Task: estimate the PBEsol result for Ge3Si5Sn4 (Cm).
Answer: enthalpy of formation 0.2 eV atom⁻¹

Task: estimate the r2SCAN result for Al2C2HfTa3 (P3m1).
Answer: mean atomic volume 15 Å³/atom

Task: estimate the r2SCAN result for Co3Fe2Ni3 (Pmmm).
Answer: magnetic moment 1.6 Bohr magnetons per atom

Task: estimate the PET-OMat-S (machine-learned potential) result for Ti2NBr (P-6m2) (-2% biaxial strain in the (0001) plane).
Answer: mean atomic volume 13 Å³/atom

Q: What does GFN1-xTB (tight binding) give for ordered Ge0.2Si0.8C (R3m) (remark: without LO-TO splitting)?
A: The highest Γ-point phonon frequency is 768 cm⁻¹.

Q: What does PBEsol give for GePt (P213) (remark: doubtful)?
A: The N(E) within ~0.2 eV of EF is 0.333 states/eV per atom.

Q: What does PBE give for MgCuN (F-43m)?
A: The lattice parameter a is 5.160 Å, the crystal density is 4.925 g/cm^3 and the average nearest-neighbor distance ⟨dNN⟩ is 2.234 Å.

Q: What does PET-MAD-S 1.6 (machine-learned potential) give for In2NAs (R3m) (-1.5% biaxial strain in the (11-20) plane)?
A: The mean atomic volume is 21 Å³/atom.

Q: What does r2SCAN give for CN2Ta6 (C2/m) ((001) biaxial strain, ε = +2.4%)?
A: The mean atomic volume is 14 Å³/atom.

Task: estimate the MACE-MPA-0+D3(BJ) (machine-learned potential) result for In2N5Sc2Y (Immm).
Answer: minimum optical phonon frequency ω_min at the Γ point (imaginary modes negative) 99.05 cm⁻¹

Q: What does HSEsol give for a 2D sheet of Cu2S2Se2W (remark: doubtful: the step to a band edge, which was taken from another method's bands, may not hold here)?
A: The computed bandgap is 2.2 eV.

Task: estimate the optB88-vdW result for CoNi2PtSi4 (Pm) (uniaxially strained by -0.8% along [100]).
Answer: computed bandgap 0.0 eV

Q: What does PW91 give for KHfPBr2 (P-6m2)?
A: The computed bandgap is 0.4 eV.

Task: estimate the GFN1-xTB (tight binding) result for ordered W0.5Mo0.5S2 (C2/m) (under an applied pressure of 3 GPa).
Answer: computed bandgap 1.5 eV
As measured, W0.5Mo0.5S2 (alloy, P63/mmc) at ambient pressure has a band gap of 1.4 eV (photoluminescence at ambient conditions).

Q: What does r2SCAN+D3(BJ) give for LaTe2 (Pmmn)?
A: The mean atomic volume is 32 Å³/atom.
When LaTe2 (P4/nmm) is measured, the volume is 31.74 Å³/atom (diffraction).

Task: estimate the PBEsol result for MgZnO2 (Pmn21) (-0.5% biaxial strain in the (001) plane).
Answer: strain-induced change in total energy 0.243 meV/atom and mean in-plane stress (negative in compression) -0.620 GPa

Q: What does PBE+SOC give for CoTe (P63/mmc) (+1.5% biaxial strain in the (0001) plane, other dimensions held)?
A: The computed bandgap is 0.0 eV.

Q: What does Vashishta (force field) give for ZB InP (uniaxially strained by -1% along [111]) (remark: without LO-TO splitting)?
A: The highest Γ-point phonon frequency is 325 cm⁻¹.
Experimentally, unstrained InP (zinc blende (B3), F-43m) has a highest zone-centre phonon of 306.9 cm⁻¹ (confocal micro-Raman).

Task: estimate the SCAN result for GaAlP2 (R3m) (remark: doubtful: it includes the strain energy of another functional's geometry).
Answer: enthalpy of formation -0.6 eV atom⁻¹

Task: estimate the MACE-MPA-0 (machine-learned potential) result for Li2O6WZr (P4/m) (remark: without LO-TO splitting).
Answer: highest Γ-point phonon frequency 849 cm⁻¹

Task: estimate the LDA result for NaBiZr2O6 (R3) (at 4 GPa).
Answer: lattice parameter a 5.621 Å, c 13.99 Å, crystal density 6.643 g/cm^3, average nearest-neighbor distance ⟨dNN⟩ 2.090 Å and average nearest-neighbor distance at the 6-coordinate Zr site 2.078 Å

Q: What does PBE+D3(BJ) give for PtTe4V (P2/m)?
A: The lattice parameter a is 5.636 Å, the cell length b is 3.839 Å, the c is 6.849 Å, the crystal density is 8.477 g/cm^3, the average nearest-neighbor distance ⟨dNN⟩ is 2.694 Å and the conventional unit cell angle β is 90.72 degrees.

Task: estimate the EAM (force field) result for ordered W0.25Mo0.75 (P2/m) ((001) biaxial strain, ε = +1.5%).
Answer: mean atomic volume 16 Å³/atom

Task: estimate the r2SCAN result for Ba2FeO6V (P4/mmm).
Answer: N(E) within ~0.2 eV of EF 0.149 states/eV per atom, spin polarization near the Fermi level -32.39 % and maximum local spin moment 3.874 μ_B